Computed values

strontium aluminum niobate (space group P4/mmm, tetragonal), P4/mmm order with 67% unlike pairs by GAM -> mean atomic volume 12 Å^3/atom
Zn2Pb2SSe2Te (space group Amm2, orthorhombic) by MACE-MPA-0 (machine-learned potential) -> frequency of the lowest Γ-point optical mode (negative values denote imaginary frequencies) 15.77 cm⁻¹
LaTeO (space group Cmce, orthorhombic), +1.5% biaxial strain in the (001) plane, other dimensions held by DFT (PBEsol) -> N(E) within ~0.4 eV of EF 0.229 states/eV per atom, strain energy per atom 5.195 meV atom⁻¹, average in-plane stress (σxx + σyy)/2 (tensile > 0) 2.463 GPa
NiCo4Pd (space group P3m1) by OFR2 -> net magnetization 1.3 Bohr magnetons per atom
Cs2Cu2HfTe4 (space group C222, orthorhombic) by DFT (PBEsol) -> hole conductivity effective mass (directional harmonic mean) 0.886 m0, median energy of optical excitations 3.998 eV
distorted-rutile niobium(IV) oxide (space group I4_1/a, tetragonal), -1% biaxial strain in the (001) plane by HSE06 hybrid DFT -> calculated band gap 1.6 eV [experimental value: unstrained NbO2 (I41/a): band gap = 0.88 eV]
MgCo2 (space group Fd-3m, cubic) by MACE-MPA-0 (machine-learned potential) -> E_form 0.0 eV atom⁻¹
Ge2CdBi2 (space group I4/mmm) by r2SCAN meta-GGA -> E_form 0.3 eV atom⁻¹
KLaFeCl6 (space group P312) by r2SCAN meta-GGA -> highest spin magnetic moment among all atomic sites 3.616 μB
Ag2NiAu9 (space group C2/m, monoclinic) by MACE-MPA-0 (machine-learned potential) -> shear modulus (VRH average) 24.92 GPa, E_Hill 70.15 GPa, Poisson's ratio (Hill) 0.407, vL (polycrystal) 3.135 km s⁻¹, transverse acoustic velocity vT in polycrystalline form 1.239 km s⁻¹, elastic Debye temperature θD 161.2 K
monoclinic ScOF (space group P21/c), +2% biaxial strain in the (001) plane by PET-OMat-S+D3(BJ) (machine-learned potential) -> mean atomic volume 12 Å^3/atom [experimental value: unstrained ScOF (P21/c): volume = 11.46 Å³/atom (diffraction)]
Zn7S5SeTe (space group R3m, rhombohedral), +0.5% uniaxial strain along [0001] by DFT (PBEsol) -> strain energy per atom 0.153 meV atom⁻¹, uniaxial stress (+ tensile, − compressive) 0.568 GPa
stibnite diantimony trisulfide, +0.75% uniaxial strain along [001] by HSE06+D3(BJ) -> calculated band gap 1.8 eV [experimental value: unstrained Sb2S3 (Pnma): band gap = 1.7 eV (0 K)]
SnSi4O9 (space group C2, monoclinic), at 6 GPa by r²SCAN0 -> calculated minimum direct band gap 5.311 eV
Sr4ZnCdO6 (space group C2/m, monoclinic), at 4 GPa by HSE06 hybrid DFT -> calculated band gap 2.2 eV
Cr3Al2C2 (space group Cmmm, orthorhombic), on the lattice of Cr3Al2B2 by PBEsol+DMFT -> max. long-lived d moment (PM state) 2.106 μB, max. d-shell μ_inst 2.720 μB
Cd2V3O8 (space group C2/m) by HSE06 hybrid DFT -> calculated band gap 2.4 eV
RuAg2O2F4 (space group C2/m, monoclinic), -3% biaxial strain in the (010) plane by PET-OMat-S (machine-learned potential) (remark: doubtful: it relaxed to a cell whose proportions differ from the given one's by over 8%) -> strain energy per atom 1.548 meV atom⁻¹, average in-plane stress (σxx + σyy)/2 (tensile > 0) -0.469 GPa
RhZn2Ga (space group P2_1/m, monoclinic), +0.5% biaxial strain in the (001) plane by DFT (PBEsol) -> mean atomic volume 14 Å^3/atom
Pt2PbGa2 (space group P63/mmc) by DFT (PBEsol) -> frequency of the lowest Γ-point optical mode (negative values denote imaginary frequencies) 43.60 cm⁻¹
CsKCa2Sb2 (space group P4mm) by LDA+SOC (remark: without LO-TO splitting) -> highest phonon wavenumber at q = 0 (without LO–TO splitting) 204 cm⁻¹
Cu6TaVTe8 (space group P-4m2, tetragonal) by DFT (PBEsol) -> E_form -0.2 eV atom⁻¹
BaVO2H (space group P4/mmm) by PBEsol+SOC -> net magnetization 0.4 Bohr magnetons per atom
V5CdC2 (space group Immm, orthorhombic) by HSE06 hybrid DFT -> E_form -0.3 eV atom⁻¹